Calculated properties

At the r2SCAN meta-GGA level, ZnAl2SnO6 (space group R3) shows a computed widest gap near the Fermi level of 3.392 eV and a computed gap between filled and empty levels of 3.392 eV. At the rVV10 level, a substitutional Li impurity at the Zn site (Li_Zn) in CdZnI4 (space group P-4m2, #115) (1 in 4) shows a computed widest gap near the Fermi level of 1.866 eV and a computed gap between filled and empty levels of 0.000 eV. At the HSE12 level, a substitutional Ir impurity at the Os site (Ir_Os) in OsHCl6 (space group C2/m, #12) (1 in 4) (remark: doubtful) shows a computed widest gap near the Fermi level of 1.178 eV. According to HSE06+D3(BJ), a neutral Br monovacancy (V_Br) in ZrBr2I2 (space group P-1, #2) (30-atom cell) has a computed widest gap near the Fermi level of 1.386 eV, a computed gap between filled and empty levels of 1.362 eV, a net spin moment of the cell of 1 μB and a largest spin moment on one atom of 0.346 μB. At the MVS level, a substitutional Si impurity at the Sb site (Si_Sb) in SrCaSb (space group I4/mmm, #139) (1 in 10) shows a computed widest gap near the Fermi level of 0.410 eV and a computed gap between filled and empty levels of 0.000 eV. According to r2SCAN meta-GGA, C substituting for P in In2Ga2PAs3 (space group C2) (1 in 4) has a computed widest gap near the Fermi level of 0.625 eV and a computed gap between filled and empty levels of 0.000 eV. At the HSE06 hybrid DFT level, Ga substituting for Ge in GeSi2 (space group P63/mmc) (1 in 12) shows a computed widest gap near the Fermi level of 0.369 eV and a computed gap between filled and empty levels of 0.000 eV. At the HSE06+D3(BJ) level, a substitutional P impurity at the S site (P_S) (site 3 of 5) in Sn4PtS10 (space group P-3m1, #164) (1 in 30) (remark: doubtful) shows a computed widest gap near the Fermi level of 0.797 eV. According to HSE06 hybrid DFT, neutral interstitial F (F_i) in GaAl3As3Sb (space group Pmm2, #25) (32-atom cell) has a computed widest gap near the Fermi level of 1.299 eV and a computed gap between filled and empty levels of 0.000 eV. At the r2SCAN meta-GGA level, a substitutional In impurity at the Sr site (In_Sr) (9-fold site) in Sr2BN2F (space group Pnma, #62) (1 in 16) shows a computed widest gap near the Fermi level of 1.615 eV and a computed gap between filled and empty levels of 0.987 eV. At the HSE06 hybrid DFT level, a neutral Se antisite on the S site (Se_S) (site 2 of 5) in a sheet of Hf2SnS5Se (27-atom cell) shows a computed widest gap near the Fermi level of 1.633 eV and a computed gap between filled and empty levels of 1.633 eV. At the SOGGA11 level, RbKCa2Sb2 (space group P4mm, #99) shows a computed widest gap near the Fermi level of 1.744 eV and a computed gap between filled and empty levels of 1.744 eV. According to HSE06 hybrid DFT, a substitutional O impurity at the Cl site (O_Cl) (4-fold site) in Rb2AgBiCl6 (space group I4/m, #87) (1 in 18) (remark: doubtful) has a computed widest gap near the Fermi level of 2.530 eV. According to HSE06 hybrid DFT, Mg2Cd2Zn4AsTe7 (space group Cm, #8) (far pair) has a computed widest gap near the Fermi level of 1.888 eV and a computed gap between filled and empty levels of 0.000 eV. According to HSEsol, a neutral Se antisite on the S site (Se_S) (next to 2 Hf and 1 Ti) in a sheet of Hf2TiS4Se2 (27-atom cell) has a computed widest gap near the Fermi level of 1.079 eV and a computed gap between filled and empty levels of 1.079 eV. At the HSE12s level, a substitutional Hg impurity at the Zn site (Hg_Zn) (next to 4 S) in CdZnSSe (space group P-4m2, #115) (1 in 8) shows a computed widest gap near the Fermi level of 2.021 eV and a computed gap between filled and empty levels of 2.021 eV. Measurements on Cd0.5Zn0.5S0.5Se0.5 (wurtzite, P63mc) find a band gap of 2.43 eV (film, 300 K, optical transmission). At the HSE06 hybrid DFT level, a substitutional Cu impurity at the Nb site (Cu_Nb) in double perovskite Sr2AlNbO6 (1 in 4) shows a computed widest gap near the Fermi level of 3.400 eV and a computed gap between filled and empty levels of 0.881 eV. At the r2SCAN+rVV10 level, TeO2 (space group C2/c) shows a computed widest gap near the Fermi level of 3.021 eV and a computed gap between filled and empty levels of 3.021 eV. In the lab, TeO2 (amorphous) shows an optical gap of 3.44 eV. According to r2SCAN meta-GGA, a neutral Ga monovacancy (V_Ga) (site 2 of 3) in Ga3Al3PAs5 (space group P1, #1) (24-atom cell) (remark: doubtful: the moment doesn't fit the electron count, so bands are partly filled on this k-mesh) has a computed widest gap near the Fermi level of 1.178 eV and a computed gap between filled and empty levels of 0.000 eV. At the HSE06 hybrid DFT level, BaLaCuSe3 (space group Pnma, #62) shows a computed widest gap near the Fermi level of 1.982 eV and a computed gap between filled and empty levels of 1.982 eV. At the DD-PBE0 level, a neutral In monovacancy (V_In) (site 1 of 2) in Y3Sc2In3N8 (space group C2/m, #12) (32-atom cell) shows a computed widest gap near the Fermi level of 1.657 eV, a computed gap between filled and empty levels of 0.000 eV, a net spin moment of the cell of 3 μB and a largest spin moment on one atom of 0.468 μB. At the optB88-vdW level, a substitutional Cd impurity at the Zn site (Cd_Zn) in LiNbO3-type ZnTiO3 (space group R3c, #161) (1 in 8) shows a computed widest gap near the Fermi level of 2.875 eV and a computed gap between filled and empty levels of 2.875 eV. Experiment gives undoped ZnTiO3 (R-3) a band gap of 3.1 eV. According to DFT (PBEsol), a substitutional Br impurity at the S site (Br_S) (site 1 of 3) in Sr2Hf3S8 (space group C2/m, #12) (1 in 16) has a computed widest gap near the Fermi level of 1.682 eV and a computed gap between filled and empty levels of 0.000 eV. According to GW (G0W0 from r2SCAN), SnBr2 (space group Pnma, #62) has a computed widest gap near the Fermi level of 3.491 eV and a computed gap between filled and empty levels of 3.491 eV. Experimentally, it has a band gap of 3.4 eV. According to AM05, a substitutional Pt impurity at the vanadium site (Pt_V) in α-Zn3V2O8 (1 in 4) (remark: doubtful) has a computed widest gap near the Fermi level of 0.882 eV. Experimentally, undoped Zn3V2O8 (Cmce) has a band gap of 2.96 eV (powder, UV-vis absorption edge with integrating sphere). At the HSE06 hybrid DFT level, a substitutional Ge impurity at the Mg site (Ge_Mg) in alpha-Mg3N2 (1 in 24) shows a computed widest gap near the Fermi level of 1.163 eV and a computed gap between filled and empty levels of 1.085 eV. Experiment gives undoped Mg3N2 (Ia-3) a band gap of 2.8 eV. At the HSE06 hybrid DFT level, alpha-SrSiO3 (space group C2/c, #15) shows a computed widest gap near the Fermi level of 6.434 eV and a computed gap between filled and empty levels of 6.434 eV. At the HSE06 hybrid DFT level, Sr2CoB2O6 (space group C2/m) (remark: not the ground state) shows a computed widest gap near the Fermi level of 4.270 eV, a computed gap between filled and empty levels of 4.270 eV and a largest spin moment on one atom of 2.711 μB. Experimentally, Sr2CoB2O6 (C2/m) has a band gap of 3.5 eV (powder, UV-vis diffuse reflectance). At the mTASK level, HfGe2SiO8 (space group C2/m) shows a computed widest gap near the Fermi level of 4.183 eV and a computed gap between filled and empty levels of 4.183 eV. According to r2SCAN meta-GGA, a neutral Se antisite on the Te site (Se_Te) (next to 3 Cd and 1 Zn) in Cd3ZnSeTe3 (space group Pm, #6) (32-atom cell) has a computed widest gap near the Fermi level of 1.098 eV and a computed gap between filled and empty levels of 1.098 eV. At the HSE12s+SOC level, Si2S3Se (space group Cm, #8) shows a computed widest gap near the Fermi level of 3.701 eV and a computed gap between filled and empty levels of 3.701 eV. According to HSE06 hybrid DFT, a neutral K monovacancy (V_K) in KLi6TaO6 (space group R-3m, #166) (56-atom cell) (remark: doubtful: the k-mesh, or the interpolation on it, may be too coarse) has a computed widest gap near the Fermi level of 6.125 eV.